DFT results

r2SCAN+U run on BaSrYWO6 (space group P2) finished: computed least direct gap = 1.12 eV, computed band gap with spin-orbit coupling = 1.05 eV
DFT-HSE06 run on SrScNpO6 (space group P-31c) finished: computed least direct gap = 3.14 eV, computed band gap with spin-orbit coupling = 2.81 eV, computed least direct gap with spin-orbit coupling = 2.81 eV
DFT-HSE06 run on cubic VCaRb2Cl6 (space group Fm-3m) finished: computed least direct gap = 4.27 eV
DFT-HSE06 run on KAuH (space group C2/m) finished: computed least direct gap = 1.65 eV, computed band gap with spin-orbit coupling = 1.46 eV, computed least direct gap with spin-orbit coupling = 1.71 eV
DFT-HSE06 run on monoclinic NpRh2Li3S6 (space group C2/m) finished: computed least direct gap = 1.37 eV
r2SCAN+rVV10 run on triclinic Np2O5Cl4 (space group P-1) finished: computed least direct gap = 1.05 eV, computed band gap with spin-orbit coupling = 0.70 eV
r2SCAN+rVV10 run on monoclinic C10H12Cl2O4 (space group P21/c) finished: computed least direct gap = 2.76 eV
DFT-HSE06 run on CsNiO2 (space group C2/c) finished: computed least direct gap = 3.27 eV
DFT-HSE06 run on rhombohedral SnGe4Te4Se (space group R3m) finished: computed least direct gap = 0.87 eV, computed band gap with spin-orbit coupling = 0.65 eV, computed least direct gap with spin-orbit coupling = 0.83 eV
r2SCAN+rVV10 run on RbBaNbS4 (space group P21/m) finished: computed least direct gap = 2.57 eV
DFT-HSE06 run on monoclinic TaMg2Li3O6 (space group C2/m) finished: computed least direct gap = 6.12 eV, computed band gap with spin-orbit coupling = 5.95 eV, computed least direct gap with spin-orbit coupling = 6.10 eV
DFT-r2SCAN run on monoclinic NaGe2O6As (space group C2/c) finished: computed least direct gap = 3.69 eV
DFT-HSE06 run on monoclinic VMg2N3 (space group C2/c) finished: computed least direct gap = 1.79 eV, computed band gap with spin-orbit coupling = 1.39 eV
DFT-HSE06 run on CsAg2Br2Cl (space group Cmcm) finished: computed least direct gap = 3.52 eV, computed band gap with spin-orbit coupling = 3.44 eV
DFT-HSE06 run on tetragonal MoFr2F6 (space group I4/mmm) finished: computed least direct gap = 2.32 eV
DFT-HSE06 run on monoclinic SrTeO3·H2O (space group P21/c) finished: computed least direct gap = 5.21 eV, computed band gap with spin-orbit coupling = 5.18 eV, computed least direct gap with spin-orbit coupling = 5.18 eV
DFT-HSE06 run on Mn2FeNbO6 (space group R3) finished: computed least direct gap = 2.80 eV
DFT-HSE06 run on monoclinic CdCe2Cs2S6 (space group C2/m) finished: computed least direct gap = 2.36 eV, computed band gap with spin-orbit coupling = 2.22 eV
r2SCAN+rVV10 run on RbKSn2Sb2 (space group P3m1) finished: computed least direct gap = 0.58 eV, computed band gap with spin-orbit coupling = 0.44 eV
DFT-r2SCAN run on triclinic Ti3MgLa2Ca2O12 (space group P1) finished: computed least direct gap = 2.68 eV
DFT-HSE06 run on rhombohedral SnLiF3 (space group R3m) finished: computed least direct gap = 5.21 eV, computed band gap with spin-orbit coupling = 4.87 eV, computed least direct gap with spin-orbit coupling = 5.19 eV
GW (G₀W₀@r2SCAN) run on orthorhombic Y2S3 (yttrium sesquisulfide) (space group Pnma) finished: computed least direct gap = 1.83 eV, quasiparticle weight at valence top = 0.77, quasiparticle weight at conduction bottom = 0.80, computed band gap with spin-orbit coupling = 1.83 eV, computed least direct gap with spin-orbit coupling = 1.83 eV [observed: Y2S3 (monoclinic, P21/m): band gap 2.58 eV]
DFT-HSE06 run on Bi2MnTe4 (space group R-3m) finished: computed least direct gap = 1.20 eV [observed: band gap 0.17 eV (single crystal, 30 K, infrared interband onset)]
DFT-HSE06 run on cubic K3HSe (space group Pm-3m) finished: computed least direct gap = 3.98 eV, computed band gap with spin-orbit coupling = 3.87 eV, computed least direct gap with spin-orbit coupling = 3.87 eV